Simulation summary

formula & symmetry & system & experiment & functional & result \\
\hline
Ag3CuAl4 & P4/mmm & - & - & DFT-HSE06 & cell volume per atom 16.0 A^3/atom \\
ZrHfSi$_{2}$ & Amm2, no. 38 & - & - & DFT-r2SCAN & cell volume per atom 17.2 A^3/atom \\
KRbSe & F$\bar{4}$3m, no. 216 & - & - & DFT-r2SCAN & cell volume per atom 40.8 A^3/atom \\
CaSrSb$_{4}$ & P$\bar{1}$, no. 2 & ε$_{biax}$ = +1% in the (001) plane & - & r2SCAN+rVV10 & elastic strain energy 1.558 meV per atom; mean in-plane stress (negative in compression) 0.776 GPa \\
TiZr$_{2}$Zn & P4/mmm, no. 123 & - & - & N12-SX & calculated E$_{g}$ 0.00 eV \\
BeCd2O3 & Imm2 & - & - & DFT-HSE06 & cell volume per atom 12.4 A^3/atom \\
CdMg$_{2}$O$_{3}$ & P$\bar{3}$m1, no. 164 & - & - & DFT-r2SCAN & bulk modulus B 160 GPa \\
SrBaCl$_{4}$ & P4/nmm, no. 129 & superlattice, 2/2 stacking & - & HSE06+BSE & refractive index n at 589 nm with electron-hole interaction 1.888 \\
Ag$_{3}$PSe$_{4}$ & Pmn2$_{1}$, no. 31 & - & - & DFT-HSE06 & lowest zone-centre optic mode frequency (negative when imaginary) 22.10 cm⁻¹ \\
In$_{2}$CuSbSe$_{2}$ & I$\bar{4}$m2, no. 119 & - & - & DFT-r2SCAN & cell volume per atom 28.0 A^3/atom \\
Al$_{4}$P$_{3}$Sb & I$\bar{4}$2m, no. 121 & - & - & PET-OMat-S (machine-learned potential) & formation energy -0.47 eV per atom \\
Hg$_{3}$As$_{2}$I$_{2}$ & C2/m, no. 12 & P = 1 GPa & - & r2SCAN+D3(BJ) & unit cell dimension a 12.59 Å; unit-cell parameter b 3.955 Å; length of lattice vector c 8.589 Å; density 7.939 g/cm3; average distance from each atom to its closest neighbor 2.656 Å; d$_{min}$(Hg–first shell) 2.515 Å \\
MoP (molybdenum phosphide) & P$\bar{6}$m2, no. 187 & shear strain of +1.5% between the [11$\bar{2}$0] and [1$\bar{1}$00] directions & unstrained MoP (P-6m2): band gap = 0 eV (a metal, no gap) & DFT-HSE06 & calculated E$_{g}$ 0.00 eV \\
SnSTe & F$\bar{4}$3m, no. 216 & - & - & TM & cell volume per atom 27.9 A^3/atom \\
Ga$_{2}$InY$_{3}$La$_{3}$Ge$_{3}$ & C2, no. 5 & ε$_{biax}$ = +3% in the (001) plane & - & DFT-r2SCAN & cell volume per atom 27.4 A^3/atom \\
K₂ZnGeCl₆ & R3 & -1.5% biaxial strain in the (10-10) plane & - & DFT-r2SCAN & calculated E$_{g}$ 3.99 eV \\